Compound, Space group, Case, Functional, Remark, Volume per atom [Å³/atom], expt.
Sn3CeO8, "Pm-3m, cubic", -, r²SCAN, -, 11.6, -
MnO, "Cmc2_1, orthorhombic", (001) plane strained biaxially by -2%, r²SCAN0, -, 12.9, unstrained MnO (Fm-3m): volume = 10.97 Å³/atom (diffraction)
AlRh2Cd, "Fm-3m, cubic", -, PBEsol, -, 14.6, -
1T-TiS2, -, +2% [11-20] uniaxial strain, vdW-DF3-opt1, -, 18.6, unstrained TiS2 (P-3m1): volume = 19.14 Å³/atom (diffraction)
LiAsF6, "C2/m, monoclinic", -, PBEsol, -, 12.7, -
V2YLaO8, "I-4m2, tetragonal", -, SOGGA11-X, -, 14.3, -
In2B3Sb5, R3m, -, PBEsol, -, 23.1, -
Ag2Cs3Cl2Br3, "I4/mmm, tetragonal", -1% [110] uniaxial strain, r²SCAN, -, 37.2, -
Sr2N2H, "C2/c, monoclinic", -, r²SCAN, -, 18.0, -
γ-Ge3N4, Fd-3m, +3% uniaxial strain along [111], PET-OMat-S (machine-learned potential), -, 10.5, -
RhMnFe2La2Si4, "C222, orthorhombic", -, r²SCAN, doubtful: the cell isn't fully relaxed, 17.5, -
Fe2LaC2, "I4/mmm, tetragonal", -, LDA, -, 11.9, -
Ti3Se2S4, "C2/m, monoclinic", -, r²SCAN+D3(BJ), -, 20.1, -
VMgNaO4, "Cmcm, orthorhombic", -, MS1, -, 12.0, -
Ru2YSi2, "Fmmm, orthorhombic", -, MACE-MPA-0 (machine-learned potential), -, 17.0, -
Na, "Im-3m, cubic", (111) plane strained biaxially by -1.5%, rVV10, "doubtful: the k-mesh, or the interpolation on it, may be too coarse", 34.1, "unstrained Na (Im-3m): volume = 39.49 Å³/atom (293 K, diffraction)"
AlRu4Nb3, "Cmmm, orthorhombic", -, r²SCAN, -, 15.1, -
AlGa2CuLa, "Imm2, orthorhombic", -, r²SCAN, -, 19.1, -
Mo3Nb2, "I4/mmm, tetragonal", -, r²SCAN, -, 16.5, -
Pd3K2Te4, "Fmmm, orthorhombic", -, PET-OMAD-S (machine-learned potential), -, 28.7, -
Cr3Si-type Nb3Sb, -, (110) plane strained biaxially by -1.2%, r²SCAN+SOC, -, 18.2, unstrained Nb3Sb (Pm-3n): volume = 18.24 Å³/atom (diffraction)
Cu4Hg2SiGeS8, Pm, -1% uniaxial strain along [100], HSE06, -, 19.8, -
CuAgHgSnSe2Te2, C2, -, PBEsol, -, 28.3, -
Au2CdPbS2Se2, Fmm2, -, PBEsol, -, 26.1, -